Computed values

Formula	Space group	Case	Theory	Remark	Result	measured
Cr6AlSi	P4/mmm	-	r2SCAN-L	doubtful	density of states within about 0.2 eV of the Fermi level 0.436 states/eV per atom; spin polarisation near the Fermi level -90.61 %; largest spin moment on one atom 2.040 μB	-
Ca8Co	Fm-3m	+1.5% [110] uniaxial strain	DFT-PBEsol	-	energy relative to the unstrained cell 0.781 meV/atom; uniaxial stress, positive in tension 0.427 GPa	-
Fe2Pt	P-3m1	-	WC	-	density of states within about 0.2 eV of the Fermi level 1.213 states/eV per atom; spin polarisation near the Fermi level -75.28 %; largest spin moment on one atom 2.769 μB	-
NiAl4	P3121	-	SevenNet-l3i5 (machine-learned potential)	-	formation energy -0.31 eV/atom	-
TiAlMo5	Fmm2	pressurized to 6 GPa	DFT-r2SCAN	-	longest distance from Mo to its first shell of neighbours 2.717 Å; change in volume -2.571 %	-
CoNi2	C2/m	-3% uniaxial strain along [010]	DFT-PBEsol	-	net magnetic moment 0.96 μB/atom	-
zinc-blende ZnSe	-	-	DFT-HSE06	-	volume 23.1 Å³/atom	volume = 22.55 Å³/atom (diffraction)
Sc2Ti2BiSb	Cmcm	-	SG4	-	formation energy -0.62 eV/atom	-